Within PBEsol+D3(BJ), AgInSnTe3Se [P1] is found to have a hole effective mass (harmonic mean over directions) of 0.198 m₀.
Within r2SCAN meta-GGA, BaCaAu2P2 [P-3m1] is found to have a mass per unit volume of 7.577 g/cm^3, an average nearest-neighbor distance of 2.760 angstrom, a lattice constant a of 4.345 angstrom, a length of lattice vector c of 8.489 angstrom and a mean P-site bond distance (CN = 3) of 2.510 angstrom.
Within PET-OMat-S (machine-learned potential), CdBiSbTe [R3m] (remark: without LO-TO splitting) is found to have a highest phonon wavenumber at q = 0 (without LO–TO splitting) of 152 cm^-1.
ilmenite cadmium metastannate (under biaxial strain of -1.2% in the (10-10) plane) was studied in PET-MAD-S 1.6 (machine-learned potential), where its atomic volume equals 12.8 Å3/atom.
Within WC, MgGa3 [Pm-3m] is found to have a computed energy band gap of 0.00 eV.
RbCaIrH6 [F-43m] was studied in r2SCAN+SOC, where its atomic volume equals 12.9 Å3/atom.
TiNbVW [F-43m] (under biaxial strain of +1.5% in the (001) plane) was studied in GGA-PBEsol, where its DOS within ~0.2 eV of EF equals 1.649 states/eV per atom, its average Fermi velocity equals 3.829 10⁵ m/s, its ΔE vs. the undeformed cell equals 5.272 meV/atom and its average in-plane stress (tensile positive) equals 3.669 GPa.
Within PET-OMat-S (machine-learned potential), Fe2CoIr6 [P-31m] (under biaxial strain of +3% in the (0001) plane) is found to have a frequency of the lowest Γ-point optical mode (negative values denote imaginary frequencies) of 77.66 cm^-1.
Within r2SCAN meta-GGA, CuAl7 [Fmmm] is found to have an atomic volume of 15.3 Å3/atom.
Hf2ZnN [R-3m] (under biaxial strain of +2.4% in the (0001) plane) was studied in GGA-PBEsol, where its computed energy band gap equals 0.00 eV.
Within r2SCAN meta-GGA, NiIn2 [Fm-3m] (under biaxial strain of +1% in the (001) plane) is found to have an atomic volume of 19.8 Å3/atom.
Within r2SCAN50, MgCd2O3 [P-3m1] is found to have a computed Eg (direct) of 5.230 eV.
Within GGA-PBEsol, Ge2Sn2S3Se [R3m] is found to have an elastic constant C44 of 25.14 GPa, a Hill-averaged Poisson ratio of 0.294, a longitudinal wave speed cL in a polycrystal of 3.918 km s⁻¹, a transverse sound velocity vt of the polycrystalline aggregate of 2.115 km s⁻¹ and a Debye temperature derived from elastic moduli of 250.4 K.
MgRhNiIn [F-43m] was studied in MS-B86bl, where its DOS within ~0.2 eV of EF equals 0.557 states/eV per atom and its average Fermi velocity equals 4.343 10⁵ m/s.
NaGaTe2 [I4/mcm] was studied in GGA-PBEsol (remark: doubtful: the gap is so narrow that the bands may be crossed or inverted), where its computed energy band gap equals 0.08 eV.
AgTlTe2 [C2/m] was studied in PET-MAD-S 1.6 (machine-learned potential), where its atomic volume equals 28.4 Å3/atom. When AgTlTe2 (I-4m2) is measured, the volume is 29.23 Å³/atom (diffraction).
Within GGA-PBEsol, ZrSi2C3 [Imm2] (-1.5% axial strain in the [010] direction) (remark: without LO-TO splitting) is found to have a highest phonon wavenumber at q = 0 (without LO–TO splitting) of 788 cm^-1.
NiCo2Si2 [P3m1] (in the unit cell of NiCo2Ge2) was studied in GGA-PBEsol, where its phonon-limited in-plane resistivity ρab at 300 K equals 18.06 μΩ-cm, its c-axis electron-phonon resistivity at 300 K equals 34.34 μΩ-cm, its electron-phonon coupling parameter equals 0.312 and its electron MFP at 300 K equals 5.613 nm.
Mg2Zn2Se3S [Pc] was studied in HSE06 hybrid DFT, where its computed energy band gap equals 3.24 eV.
KS8 [I-4m2] was studied in HSE06 hybrid DFT, where its atomic volume equals 31.1 Å3/atom.
Hf2CrN3 [Immm] (-0.75% biaxial strain in the (001) plane) was studied in r2SCAN+rVV10, where its computed energy band gap equals 0.00 eV.
KIn4I5 [I4/m] was studied in RS-DDH, where its computed energy band gap equals 2.54 eV.
Within TASK, KGaSe2 [C2/c] (under biaxial strain of +2.4% in the (001) plane) is found to have a computed energy band gap of 3.74 eV.
Within optB86b-vdW, PtAl [C2/m] is found to have a DOS within ~0.2 eV of EF of 0.191 states/eV per atom, an average Fermi velocity of 7.618 10⁵ m/s, a direction-averaged ωp of 4.877 eV and a direction-averaged resistivity scaling figure of merit (ρ0λ) of 18.45 10⁻¹⁶ Ω m².